At the a Pourbaix diagram (r2SCAN+U, with tabulated energies of ions and oxides) level, LiYMn3O8 (No. 8) shows a highest atomic fraction in aqueous or gaseous species (excluding O and H atoms) at pH 14 over the potential range 0.6 to 1.5 V of 80 %, a PBR based on oxygen-containing solid products at the largest decomposition driving force (pH 14, 0.6 to 1.5 V) of 0.40 and a maximum aqueous decomposition free energy ΔG_pbx between 0.6 and 1.5 V at pH 14 of 0.15 eV per atom.
At the a Pourbaix diagram (r2SCAN+U, with tabulated energies of ions and oxides) level, Mn2HfO6 (No. 162) shows a highest atomic fraction in aqueous or gaseous species (excluding O and H atoms) at pH 14 over the potential range 0.6 to 1.5 V of 67 %, a PBR based on oxygen-containing solid products at the largest decomposition driving force (pH 14, 0.6 to 1.5 V) of 0.40 and a maximum aqueous decomposition free energy ΔG_pbx between 0.6 and 1.5 V at pH 14 of 0.13 eV per atom.